{"formula": "GeSi5C6", "sg": "R3, No. 146", "xc": "LDA", "cell volume per atom [Å³ per atom]": 10.5}
{"formula": "Zr2Ta2CoIrSi4", "sg": "C222", "xc": "MACE-MPA-0 (machine-learned potential)", "cell volume per atom [Å³ per atom]": 16.3}
{"formula": "W2CoNi", "sg": "Pmm2, No. 25", "xc": "HSE06", "cell volume per atom [Å³ per atom]": 12.8}
{"formula": "Hf2PdN", "sg": "R-3m, No. 166", "xc": "PBEsol", "cell volume per atom [Å³ per atom]": 14.9}
{"formula": "RbPbIrH6", "sg": "F-43m", "xc": "r2SCAN+rVV10", "cell volume per atom [Å³ per atom]": 13.3}
{"formula": "Ta2Cr", "sg": "P4/nmm, No. 129", "xc": "HSE06", "cell volume per atom [Å³ per atom]": 15.9}
{"formula": "Cd5SeTe4", "sg": "R3m, No. 160", "case": "biaxially strained by -3% in the (0001) plane", "xc": "r2SCAN", "cell volume per atom [Å³ per atom]": 32.7}
{"formula": "CaAgGeSi2", "sg": "I4mm, No. 107", "xc": "PBEsol", "cell volume per atom [Å³ per atom]": 19.2}
{"formula": "Al2In2PAs3", "sg": "C2/m, No. 12", "xc": "r2SCAN+SOC", "cell volume per atom [Å³ per atom]": 20.0}
{"formula": "NbRh", "sg": "Pm-3m, No. 221", "xc": "r2SCAN", "cell volume per atom [Å³ per atom]": 16.0, "expt.": "NbRh (P4/mmm): volume = 15.38 Å³/atom (diffraction)"}
{"formula": "NaBaTa2O6", "sg": "P4/mmm", "xc": "r2SCAN+SOC", "cell volume per atom [Å³ per atom]": 13.0}
{"formula": "HfSnS3Se", "sg": "Pm, No. 6", "xc": "LDA", "cell volume per atom [Å³ per atom]": 22.2}
{"formula": "Ba2IrAuN", "sg": "P4/mmm, No. 123", "xc": "LDA", "cell volume per atom [Å³ per atom]": 23.1}
{"formula": "IrPt2Al2", "sg": "P-3m1", "xc": "sX-LDA", "cell volume per atom [Å³ per atom]": 14.4}
{"formula": "Ba2AgCu2", "sg": "R-3m, No. 166", "xc": "PET-MAD-S 1.6 (machine-learned potential)", "cell volume per atom [Å³ per atom]": 33.7}
{"formula": "CdSbSe3", "sg": "R-3, No. 148", "xc": "HSE06+D3(BJ)", "cell volume per atom [Å³ per atom]": 26.1}
{"formula": "InAlN2", "sg": "Pmn21, No. 31", "xc": "PET-MAD-S 1.6 (machine-learned potential)", "cell volume per atom [Å³ per atom]": 12.7}
{"formula": "CsCuC2", "sg": "P4/mmm, No. 123", "xc": "rev-vdW-DF2", "cell volume per atom [Å³ per atom]": 28.2}
{"formula": "SrCu3Ag2", "sg": "Imm2, No. 44", "xc": "PBEsol", "cell volume per atom [Å³ per atom]": 17.5}
{"formula": "Sc2GaP", "sg": "Cmcm, No. 63", "xc": "r2SCAN", "cell volume per atom [Å³ per atom]": 19.5}
{"formula": "Co2MnAl", "sg": "P4/mmm, No. 123", "xc": "SevenNet-0 (machine-learned potential)", "cell volume per atom [Å³ per atom]": 12.0}
{"formula": "Sr3Sn2O7", "sg": "Cmmm, No. 65", "xc": "rigid-ion Morse (force field)", "cell volume per atom [Å³ per atom]": 14.3, "expt.": "Sr3Sn2O7 (Cmcm): volume = 14.12 Å³/atom (diffraction)"}
{"formula": "AgAlS2", "sg": "Pna21, No. 33", "case": "P = 2 GPa", "xc": "PBEsol", "cell volume per atom [Å³ per atom]": 20.2, "expt.": "AgAlS2 (P3m1) at ambient pressure: volume = 18.14 Å³/atom (diffraction)"}
{"formula": "Nb2V3Al", "sg": "R-3m, No. 166", "xc": "r2SCAN+SOC", "cell volume per atom [Å³ per atom]": 15.2}
{"formula": "D022 HfAl3", "xc": "HISS", "cell volume per atom [Å³ per atom]": 17.0}
{"formula": "Cs3RbC4N4", "sg": "Fmm2, No. 42", "xc": "PBEsol", "cell volume per atom [Å³ per atom]": 29.0}
{"formula": "DyGeTe3", "sg": "P-31m, No. 162", "xc": "HSE06+D3(BJ)", "cell volume per atom [Å³ per atom]": 31.0}
{"formula": "IrSn2", "sg": "Fm-3m, No. 225", "xc": "SevenNet-0 (machine-learned potential)", "cell volume per atom [Å³ per atom]": 22.2, "expt.": "volume = 21.22 Å³/atom (diffraction)"}
{"formula": "MgHg3Te4", "sg": "P3m1, No. 156", "xc": "B3PW91", "cell volume per atom [Å³ per atom]": 35.3}
{"formula": "Ca4AsS2Cl", "sg": "I4/mmm, No. 139", "xc": "PBEsol", "cell volume per atom [Å³ per atom]": 23.6}
{"formula": "HfSi", "sg": "Cmcm, No. 63", "xc": "PET-MAD-S 1.6 (machine-learned potential)", "cell volume per atom [Å³ per atom]": 16.9, "expt.": "HfSi (Pnma): volume = 16.97 Å³/atom (diffraction)"}
{"formula": "Cd4Hg3S6Se", "sg": "R3m, No. 160", "case": "P = 1 GPa", "xc": "Stillinger-Weber (force field)", "cell volume per atom [Å³ per atom]": 25.0}